Calculated properties

## ordered In0.5Al1.5S0.5Te2.5 (space group Cm, #8)
optB88-vdW results
atomic volume: 31.1 A^3/atom

## TlGeTe3 (space group P21/m, #11), at 1.5 GPa
PBEsol results
remark: doubtful: the cells may differ in a second way, such as a distortion that only some of them made, so their differences needn't come from the stated change
atomic volume: 28.2 A^3/atom

## Te2Se (space group R3m, #160), at 1.5 GPa
rev-vdW-DF2 results
atomic volume: 29.3 A^3/atom

## orthorhombic HgO, -1.5% [100] uniaxial strain
PBEsol+D3(BJ) results
remark: doubtful: it relaxed to a cell whose proportions differ from the given one's by over 8%
atomic volume: 14.3 A^3/atom
experiment: unstrained HgO (Pnma): volume 16.07 Å³/atom (diffraction)

## TiPtTe4 (space group P2/m, #10), at 1.5 GPa
rev-vdW-DF2 results
atomic volume: 25.8 A^3/atom

## SrIn2S4 (space group I422, #97)
LDA results
atomic volume: 24.4 A^3/atom
experiment: SrIn2S4 (Fddd): volume 25.66 Å³/atom (diffraction)

## ReWCr10 (space group P-1), +2% biaxial strain in the (001) plane
r2SCAN results
atomic volume: 12.4 A^3/atom

## Cu3VSSe3 (space group R3m, #160)
PBEsol results
atomic volume: 20.3 A^3/atom